{"formula": "ZnMg2BaSi", "sg": "I4mm", "xc": "DFT-r2SCAN", "B0 [GPa]": 45}
{"formula": "RhNiMg4La2", "sg": "Amm2", "xc": "DFT-r2SCAN", "B0 [GPa]": 55}
{"formula": "Hf6Rh7Al16", "sg": "Fm-3m", "xc": "DFT-r2SCAN", "B0 [GPa]": 158}
{"formula": "AuMoZr2", "sg": "P4/mmm", "xc": "DFT-r2SCAN", "B0 [GPa]": 148}
{"formula": "Re3TlS4Cl2", "sg": "P-1", "xc": "r2SCAN+rVV10", "B0 [GPa]": 26}
{"formula": "W3MoFe8", "sg": "P3m1", "xc": "DFT-r2SCAN", "B0 [GPa]": 220}
{"formula": "Al2Ir2NiCoV2", "sg": "P-4m2", "xc": "DFT-r2SCAN", "B0 [GPa]": 225}
{"formula": "Sr2YRhO6", "sg": "P21/c", "xc": "DFT-r2SCAN", "B0 [GPa]": 148}
{"formula": "BiInO4", "sg": "Cmmm", "xc": "DFT-r2SCAN", "B0 [GPa]": 157}
{"formula": "CuMnP", "sg": "Pnma", "xc": "DFT-r2SCAN", "B0 [GPa]": 101}
{"formula": "Hf5Te4", "sg": "I4/m", "xc": "DFT-r2SCAN", "B0 [GPa]": 83}
{"formula": "SnSi23", "sg": "Pm-3n", "xc": "DFT-r2SCAN", "B0 [GPa]": 83}
{"formula": "CoPu3", "sg": "Cmcm", "xc": "DFT-r2SCAN", "B0 [GPa]": 46}
{"formula": "Cu7Y4O16", "sg": "P-1", "xc": "DFT-r2SCAN", "B0 [GPa]": 151}
{"formula": "Zn5Cu2Pd", "sg": "I4/mmm", "xc": "DFT-r2SCAN", "B0 [GPa]": 133}
{"formula": "Au2CaBaSb2", "sg": "P-3m1", "xc": "r2SCAN+rVV10", "B0 [GPa]": 57}
{"formula": "NiYGeSi", "sg": "Cmcm", "xc": "DFT-r2SCAN", "B0 [GPa]": 120}
{"formula": "GaCo2Ho6", "sg": "Immm", "xc": "DFT-r2SCAN", "B0 [GPa]": 58}
{"formula": "SrNiP2O8", "sg": "C2/m", "xc": "r2SCAN+U", "B0 [GPa]": 85}
{"formula": "MgCo5(P2O7)4", "sg": "P-1", "xc": "r2SCAN+U", "B0 [GPa]": 46}
{"formula": "Co5Ni4Ir", "sg": "P1", "xc": "DFT-r2SCAN", "B0 [GPa]": 231}
{"formula": "Zn3Au4Ti", "sg": "P4/mmm", "xc": "DFT-r2SCAN", "B0 [GPa]": 138}
{"formula": "Sn2Ti4C", "sg": "I4/mmm", "xc": "DFT-r2SCAN", "B0 [GPa]": 119}
{"formula": "VMgO2", "sg": "Fd-3m", "xc": "r2SCAN+U", "B0 [GPa]": 176}
{"formula": "C10H19Br2N3", "sg": "P2_1", "xc": "r2SCAN+rVV10", "B0 [GPa]": 12}
{"formula": "ZnRh5Sc4", "sg": "P4/mmm", "xc": "DFT-r2SCAN", "B0 [GPa]": 157}
{"formula": "BaCaIn2Sn2", "sg": "P-3m1", "xc": "DFT-r2SCAN", "B0 [GPa]": 37}
{"formula": "PdMgLiSb", "sg": "F-43m", "xc": "DFT-r2SCAN", "B0 [GPa]": 79}
{"formula": "TaCoCa2O6", "sg": "P2_1/m", "xc": "r2SCAN+U", "B0 [GPa]": 172}
{"formula": "barium stannate", "sg": "R-3", "xc": "DFT-r2SCAN", "B0 [GPa]": 104, "measured": "BaSnO3 (Pm-3m): bulk modulus 145.8 GPa (polycrystal, 95% dense, ultrasonic pulse-echo)"}
{"formula": "germanium triphosphide", "sg": "R-3m", "xc": "DFT-r2SCAN", "B0 [GPa]": 53}
{"formula": "Sc2HfP", "sg": "Cmcm", "xc": "DFT-r2SCAN", "B0 [GPa]": 98}